compound  space group  functional  atomic volume [Å³/atom]  expt.
Ti4Co3Zn  Pmmm  r2SCAN meta-GGA  13.8  -
CoZn4  I4/mmm  r2SCAN meta-GGA  13.2  -
Co2Ir6Ga  P42/mnm  r2SCAN meta-GGA  13.6  -
C2H2AgN7O4  P212121  r2SCAN+rVV10  11.0  volume = 11.46 Å³/atom (173 K, diffraction)
NaAg2LaCl6  R-3  r2SCAN+rVV10  26.3  -
La12Mn3Al4Se28  P1  r2SCAN+rVV10  26.0  -
Mg6ZnVO8  P4/mmm  r2SCAN+U  9.5  -
CmAt2  R3m  r2SCAN+rVV10  39.5  -
WIr2Zn2  Cmmm  r2SCAN meta-GGA  14.9  -
C22H22I8N4S4  P-1  r2SCAN+rVV10  15.2  -
Tl4Nb2S11  P-1  r2SCAN+rVV10  25.4  volume = 25.44 Å³/atom (diffraction)
Ca2RhPtZn  Imm2  r2SCAN meta-GGA  20.5  -
CuAu4Zn3  I4/mmm  r2SCAN meta-GGA  15.3  -
Rb2CuMnCl5  Cmc21  r2SCAN+U+rVV10  26.1  -
Ba2Mg3In  R-3m  r2SCAN meta-GGA  32.7  -
CuMnGaSe3  Cm  r2SCAN meta-GGA  22.9  -
RbCdBe2F8  C2/m  r2SCAN meta-GGA  12.9  -
VCo5Ir6  Immm  r2SCAN meta-GGA  12.8  -
Ba8AgAs5  I-4  r2SCAN+rVV10  35.3  -
RuCuZn3  Cmcm  r2SCAN meta-GGA  13.1  -
MgNiAl  Pnma  r2SCAN meta-GGA  15.0  -
SrNi2P4  I4/mmm  r2SCAN meta-GGA  16.9  -
Y2TeS2  P-3m1  r2SCAN+rVV10  26.3  -
ZnMn3F8  C222  r2SCAN+U  14.6  -